Simulation summary

We ran SevenNet-l3i5 (machine-learned potential) on FeCo₃ (P4/mmm, No. 123) (remark: not the ground state) and found that its volume is 10.8 Å³ per atom.

When Hf₂Co₆B (Fm3̄m, No. 225) (+1.5% biaxial strain in the (001) plane, other dimensions held) is calculated with MACE-MPA-0 (machine-learned potential), the energy relative to the unstrained cell is 6.724 meV/atom and the mean in-plane stress, positive in tension is 5.762 GPa.

We ran GAM on Ge₄Si₅C₃ (Pm, No. 6) (at 12 GPa) and found that its volume is 14.7 Å³ per atom.

We ran r2SCAN on KLiNb₂S₆ (R3, No. 146) (+3% biaxial strain in the (10-10) plane) and found that its volume is 27.2 Å³ per atom.

We ran PET-OMat-S (machine-learned potential) on MoRuCoAl₉ (R3, No. 146) and found that its shear modulus (Hill average) is 32.16 GPa, its Young's modulus (Hill average) is 89.25 GPa, its elastic constant C11 is 166.1 GPa, its elastic constant C12 is 124.1 GPa, its elastic constant C13 is 89.72 GPa and its elastic constant C33 is 260.2 GPa.

When ZrSi₃C₄ (Amm2, No. 38) is calculated with sX-LDA, the mean electron mass is 0.43 electron masses.

We ran SCAN on PtNi₃Ge₂ (P4mm, No. 99) and found that its calculated band gap is 0.00 eV.

When C12H10N2Te2 (P1) is calculated with rVV10 (remark: doubtful), the mean electron mass is 2.71 electron masses.

When Pb₂SnTi₃O₉ (Cmmm, No. 65) is calculated with PBEsol, the energy of formation is -2.37 eV per atom.

We ran r2SCAN on GdGa₂ (P6/mmm, No. 191) (+2% uniaxial strain along [1-100]) and found that its density of states within about 0.2 eV of the Fermi level is 0.363 states/eV per atom, its mean Fermi velocity is 6.390 10⁵ m/s, its spin polarisation near the Fermi level is -7.39 %, its largest spin moment on one atom is 6.874 μB, its energy relative to the unstrained cell is 4.361 meV/atom and its uniaxial stress, positive in tension is 3.339 GPa.

When ScMnPb (P4/nmm) (on the lattice of ScMnGe) is calculated with LDA, the density of states within about 0.2 eV of the Fermi level is 0.708 states/eV per atom, the spin polarisation near the Fermi level is -20.24 %, the largest spin moment on one atom is 1.951 μB, the magnetocrystalline anisotropy (positive for an easy axis) is 0.596 meV/atom, the magnetocrystalline anisotropy per volume (positive for an easy axis) is 6.169 MJ/m³ and the orbital moment of the most magnetic element is 0.033 μB.

We ran HSE06+D3(BJ) on C₁₂H₁₆Cl₄N₂O₆Pt (P1̄, No. 2) (at 8 GPa) (remark: doubtful: the cell isn't fully relaxed) and found that its calculated smallest direct gap is 2.481 eV and its hole mass (harmonic mean over directions) is 1.918 m_e.

When LaScAg₂Cd₂As₄ (P3m1, No. 156) is calculated with PBEsol, the calculated smallest direct gap is 0.370 eV.

When β-Cr₂N (P3̄1m, No. 162) is calculated with HSE06, the volume is 9.2 Å³ per atom. Experimentally, Cr2N (P-31m) has a volume of 9.97 Å³/atom (diffraction).

When Hf2Ti2MoIr3 (I-4m2) is calculated with SCAN+rVV10 (remark: doubtful: the average over energy may be far from the value at the Fermi level itself, and can even change the other way), the density of states within about 0.2 eV of the Fermi level is 0.431 states/eV per atom.

When Ni₃Fe (I4/mmm, No. 139) is calculated with MS1 (remark: doubtful: the average over energy may be far from the value at the Fermi level itself, and can even change the other way), the density of states within about 0.2 eV of the Fermi level is 0.723 states/eV per atom.

When BeAg2GeSe4 (Ama2) is calculated with r2SCAN, the density of states within about 0.4 eV of the Fermi level is 0.374 states/eV per atom.

When BeZn₄Se₅ (I4̄, No. 82) (on the lattice of BeCd4Se5) is calculated with TASK, the mean electron mass is 0.17 electron masses.

We ran PET-MAD-S 1.6 (machine-learned potential) on Ti₂PbN (R3̄m, No. 166) and found that its elastic constant C44 is 42.12 GPa, its Poisson's ratio (Hill average) is 0.320, its longitudinal speed of sound in a polycrystal is 4.479 km/s, its transverse speed of sound in a polycrystal is 2.306 km/s and its elastic Debye temperature is 309.3 K.

When a two-dimensional (2D) nanosheet of VOCl is calculated with r2SCAN, the lattice constant a is 3.328 Å, the lattice constant b is 3.761 Å, the mean distance to the nearest neighbour is 2.103 Å and the height between the outermost atoms is 5.234 Å.

When In₂BiSe (R3̄m, No. 166) is calculated with HSE06, the calculated band gap is 0.00 eV.

We ran r2SCAN on Cu₂In₃Sn₂ (C2/m, No. 12) and found that its volume is 21.7 Å³ per atom.

When Sr₃Cu₂Fe₂O₅S₂ (I4/mmm, No. 139) (-2% biaxial strain in the (001) plane) is calculated with r2SCAN, the lattice constant a is 3.835 Å, the lattice constant c is 26.95 Å, the density is 5.412 g/cm³, the mean distance to the nearest neighbour is 2.202 Å, the shortest distance from Cu to its first shell of neighbours is 2.392 Å and the longest distance from Cu to its first shell of neighbours is 2.392 Å.

When C₈H₁₈N₄O₆ (P2₁/c, No. 14) (at 2 GPa) is calculated with r2SCAN+D3(BJ) (remark: doubtful: the result may have an error that comes from the set-up or the analysis), the mean electron mass is 5.85 electron masses.

When K₅AuO₂Se (P4/mmm, No. 123) is calculated with evGW0@r2SCAN, the calculated band gap is 3.05 eV.

When Be₆CdHgSe₈ (F4̄3m, No. 216) (on the lattice of Be6CdHgS8) is calculated with r2SCAN, the median energy of the optical transitions is 6.785 eV.

When S (Cmcm, No. 63) is calculated with HSE06+D3, the calculated band gap is 2.05 eV. In experiments on S (orthorhombic, Fddd), the band gap is 2.6 eV.

When Cu2GeSTe2 (Imm2) (+2.25% shear strain between [100] and [010]) is calculated with r2SCAN, the mean distance to the nearest neighbour is 2.386 Å, the shortest distance from Te to its first shell of neighbours is 2.547 Å and the longest distance from Te to its first shell of neighbours is 2.618 Å.

We ran PBEsol on Sc₅Ag₄In (P4/mmm, No. 123) (+2.25% biaxial strain in the (001) plane, other dimensions held) and found that its density of states within about 0.2 eV of the Fermi level is 0.887 states/eV per atom, its energy relative to the unstrained cell is 11.10 meV/atom and its mean in-plane stress, positive in tension is 3.909 GPa.

When C₃H₅NS₂ (P1̄, No. 2) (at 4.5 GPa) is calculated with r2SCAN+D3(BJ), the hole mass (harmonic mean over directions) is 0.948 m_e.

When ordered MoSe₁.₅Te₀.₅ (R3m, No. 160) is calculated with rVV10, the mean electron mass is 0.78 electron masses.

We ran r2SCAN on ilmenite CdTiO3 (R-3) (at 4 GPa) and found that its lattice constant a is 5.232 Å, its lattice constant c is 14.74 Å, its density is 5.938 g/cm³, its mean distance to the nearest neighbour is 1.948 Å, its shortest distance from Cd to its first shell of neighbours is 2.210 Å and its longest distance from Cd to its first shell of neighbours is 2.399 Å. Measurements on CdTiO3 (ilmenite, R-3) at ambient pressure find a = 5.248, c = 14.906 Å (low-temperature form) and a density of 5.8 g/cm³.